Calculated properties

Ca3Ni2O6 (R-3c) by PBE+U -> volume 11 Å³/atom
cubic perovskite PbSnO3 (Pm-3m) by PBE (remark: doubtful) -> computed smallest direct gap 1.946 eV; vs lab value: PbSnO3 (Fd-3m): band gap 2.8 eV (powder, UV-vis diffuse reflectance)